First-principles data

Crystal; Symmetry; measured; Theory; Calculated band gap Eg [eV]
thallium manganese indium iodide (TlMnInI4); P21/m, #11; -; HSE06; 3.10
calcium nickel rhodium arsenide (Ca2NiRh4As3); P-4m2, #115; -; r2SCAN; 0.00
silver gold antimonide (Ag2Au3Sb); Cmmm, #65; -; r2SCAN; 0.00
ordered LaCu2Ge1.5Si0.5; P-4m2, #115; -; HSE06; 0.00
MgNb2O6; P21/c; MgNb2O6 (Pbcn): optical gap 4.2 eV (single crystal, 15 K, optical absorption edge); HSE06; 4.50
Sr2Mg4GaSn3 intermetallic; P-4m2, #115; -; r2SCAN; 0.00
Rb2SrAs2O6; C2/m, #12; -; r2SCAN; 4.19
Pt2SeS; P-4m2; -; HSE06; 1.37
CeAc2CoO6; P21/c; -; r²SCAN+U; 1.98
calcium nickel palladium arsenide (Ca2Ni3PdAs4); P-4m2, #115; -; r2SCAN; 0.00
Ti3TeO8; P1, #1; -; HSE06; 4.74
calcium gallium neptunium chloride (CaGaNpCl6); P-31c, #163; -; r²SCAN+U; 2.88
dicalcium ferrite; Ima2, #46; -; HSE06; 3.22
Ag3NiBr8; C2/m; -; HSE06; 0.32
Eu(HF)(BF4)2F; P21/m; -; HSE06; 4.61
Rb3Zr2P5S18; Cc; -; HSE06; 2.90
Ni2CoMn3(PO4)6; P1, #1; -; HSE06; 2.08
titanium platinum silicide (Ti2PtSi2); Immm, #71; -; HSE06; 0.00
lanthanum scandium telluride (LaSc4Te6); Cmcm, #63; -; r²SCAN+rVV10; 0.00
Mn(H2SO4)2(HSO4)2; P21/c; -; HSE06; 6.49
Mn(SO4)Cl; C2/c, #15; -; HSE06; 2.58
scandium ruthenium silicide (Sc3Ru2Si4); C2/m, #12; -; r2SCAN; 0.00
Ba2ThBe2As4; C2/m; -; HSE06; 0.60
Cs3BrCl2; P-3m1, #164; -; HSE06; 5.80